Computed values

At the DFT (PBE) level, orthorhombic disilicon dinitride oxide (Pbca) shows a formation energy of -1.6 eV/atom. Experimentally, Si2ON2 (Cmc21) has a formation enthalpy of -888 kJ/mol, or -1.84 eV/atom (powder, 298.15 K, Knudsen-cell mass spectrometry).

According to r2SCAN+rVV10, orthorhombic rubidium graphite (Fddd) has a formation energy of -0.1 eV/atom. In the lab, it shows a formation enthalpy of -11.6 kcal/mol (298 K).